Calculated properties

When trigonal Sc<sub>3</sub>As<sub>2</sub>S (space group P-3m1) is calculated with HSE, the volume per atom is 19.5 A^3/atom. We ran SevenNet-0 (machine-learned potential) on cubic Ni<sub>2</sub>SiO<sub>4</sub> (space group Fd-3m) (under biaxial strain of -1.6% in the (110) plane) (remark: without LO-TO splitting) and found that its highest optical phonon frequency at Γ is 797 cm-1. When unstrained Ni2SiO4 (spinel, Fd-3m) is measured, the highest zone-centre phonon is 849 cm⁻¹ (Raman).